With hybrid DFT (HSE06), we obtain for Ti3MoAl4 [C2/m] an average volume per atom of 15.6 Å³/atom. With GFN1-xTB (tight binding), we obtain for B2PN [#122] an average volume per atom of 8.7 Å³/atom. Experimentally, PtNb3 (Pm-3n) has a volume of 17.16 Å³/atom (diffraction). Calculations on Cr3Si-type PtNb3 with r²SCAN+rVV10 yield an average volume per atom of 17.4 Å³/atom. Calculations on Ni2YSiP [#107] with DFT (PBEsol) yield a lowest zone-centre optic mode frequency (negative when imaginary) of 153.5 1/cm. With DFT (PBEsol), we obtain for PdRb2F2Br2 [#25] an electron band mass of 1.13 mₑ. With DFT (PBEsol), we obtain for Ba4MgSe5 [R-3m] an average volume per atom of 31.8 Å³/atom. With r²SCAN+SOC, we obtain for W3Ta2Nb [#35] a calculated electronic band gap of 0.00 eV. With r²SCAN+rVV10, we obtain for YTeH [#187] (uniaxial ε_[0001] = -3.6%, ε⊥ = 0) an E_strain of 13.12 meV per atom and a uniaxial tensile stress (negative in compression) of -6.086 GPa. With DFT (r2SCAN), we obtain for TaCa2CsO5 [#71] (remark: doubtful) a directional harmonic mean hole mass ⟨1/mh*⟩⁻¹ of 1.846 mₑ. With DFT (r2SCAN), we obtain for SrZnInGa2 [Imm2] a lattice parameter a of 4.407 Å, a b-axis lattice constant of 4.414 Å, a unit-cell parameter c of 11.40 Å, a crystallographic density Dx of 6.102 g/cc and a mean nearest-neighbour distance of 2.744 Å. With DFT (PBEsol), we obtain for InAl3N2PAs [#8] a DOS within ~0.4 eV of EF of 0.191 states/eV per atom, an ω_max(Γ) of the simulation cell of 646.4 1/cm and a mixing energy relative to In4N2PAs and Al4N2PAs in the Cm structure of 68.31 meV per atom. Calculations on ZrIn2MgN4 [#121] with HSE12 yield an average volume per atom of 14.7 Å³/atom. With hybrid DFT (HSE06), we obtain for Ti2Se [#194] ((0001) in-plane biaxial strain of -3.6%, no out-of-plane cell relaxation) a lowest zone-centre optic mode frequency (negative when imaginary) of 109.0 1/cm. With DFT (PBEsol), we obtain for ordered In0.5Al0.5Bi [#160] (remark: without LO-TO splitting) a highest Γ-point phonon frequency of 279 1/cm. With DFT (r2SCAN), we obtain for Os2BaO6 [#162] a stiffness matrix element C33 of 89.02 GPa, a stiffness matrix element C44 of 32.93 GPa, a Poisson's ratio (Voigt–Reuss–Hill average) of 0.365, a longitudinal wave speed cL in a polycrystal of 4.302 km/s, a polycrystalline transverse sound velocity of 1.986 km/s and a Debye temperature from elastic constants of 268.8 K. Calculations on Y2CdO4 [#63] with vdW-DF-cx yield an average volume per atom of 13.8 Å³/atom.